Task: estimate the DFT (r2SCAN) result for orthorhombic Gd3Tl7 [No. 65].
Answer: mass density 11.68 g/cm³, signed distance to the hull of all other phases (positive above) 4 meV/atom, cohesive energy per atom 3.00 eV atom⁻¹ and electronic density of states at the Fermi level N(EF) 0.48 per eV per atom

Task: estimate the hybrid DFT (HSE06) result for monoclinic F8In2Mg [No. 12].
Answer: theoretical energy gap 6.41 eV

Q: What does DFT (r2SCAN) give for Y8TiN6 [R-3]?
A: The mass density is 5.31 g/cm³, the signed distance to the hull of all other phases (positive above) is 132 meV/atom, the cohesive energy per atom is 5.88 eV atom⁻¹ and the electronic density of states at the Fermi level N(EF) is 0.32 per eV per atom.

Q: What does perturbation theory (r2SCAN) give for rhombohedral CdInSbTe [No. 160]?
A: The high-frequency dielectric constant used as input to AMSET is 11.0.

Task: estimate the r2SCAN+U result for Pb2Cu(PO4)2 [P-1].
Answer: maximum atomic magnetic moment μ_max 0.72 μB, saturation magnetization 0.00 T and energy by which FM order is favored over the best competing order -9 meV per magnetic atom

Q: What does r2SCAN+rVV10 give for tetragonal Ni4Sn2Sr [No. 140]?
A: The mass density is 7.94 g/cm³, the signed distance to the hull of all other phases (positive above) is 18 meV/atom, the cohesive energy per atom is 4.38 eV atom⁻¹ and the electronic density of states at the Fermi level N(EF) is 0.65 per eV per atom.

Q: What does Boltzmann equation in r2SCAN+U give for monoclinic FeMnO6Y2 [No. 14] (temperature: 300, grain: 50) (remark: without scattering by spins)?
A: The average lattice thermal conductivity at 300 K from the Boltzmann transport equation with r2SCAN+U is 5.84 W/(m·K), the minimum over directions of the lattice thermal conductivity κl at 300 K from Boltzmann transport using r2SCAN with a Hubbard U correction is 5.49 W/(m·K), the r2SCAN+U Boltzmann-transport phonon thermal conductivity anisotropy factor (highest/lowest direction) at T = 300 K is 1.11 and the average κ_lat (r2SCAN+U, 300 K, grain size 50 nm) is 3.5 W/(m·K).

Q: What does r2SCAN+rVV10 give for tetragonal Cu2Se4W [No. 121]?
A: The lattice thermal conductivity along the most conductive direction at 300 K (BTE, r2SCAN) is 6.24 W/(m·K).

Task: estimate the DFT (r2SCAN) result for trigonal AlFeMn [No. 164] (non-spin-polarized).
Answer: heat of formation 0.17 eV atom⁻¹

Task: estimate the DFT (r2SCAN) result for orthorhombic CuNaSn2 [No. 63].
Answer: volume per atom 22.6 Å^3/atom

Task: estimate the r2SCAN+U, of the electrons alone, at long wavelengths result for triclinic AlO4V [No. 2].
Answer: n_max − n_min 0.025 and refractive index n 1.901

Task: estimate the DFT (r2SCAN) result for hexagonal Nb3S6Ti [No. 182] (wavelength: 920, thickness: 10) (remark: only rough, in a semimetal).
Answer: intermediate principal plasma energy normalized to the largest 0.96

Task: estimate the DFT (PBEsol) result for hexagonal Bi5MnNd3 [No. 193].
Answer: volume per atom 27.7 Å^3/atom
When it is measured, the volume is 28.09 Å³/atom (193 K, diffraction).

Task: estimate the Boltzmann equation in r2SCAN+U result for glaucochroite (CaMnO4Si).
Answer: relative contribution of phonon coherences to the lattice thermal conductivity at 300 K (BTE, r2SCAN+U) 8.62 % and mean fractional phonon linewidth ⟨Γ/ω⟩ at T = 300 K from r²SCAN+U 2.4 %

Task: estimate the DFT (r2SCAN) result for monoclinic Ca3Pd7Si4 [No. 12].
Answer: volume per atom 17.1 Å^3/atom

Task: estimate the hybrid DFT (HSE06) result for tetragonal O10Sn2Ti3 [No. 113].
Answer: theoretical energy gap 3.54 eV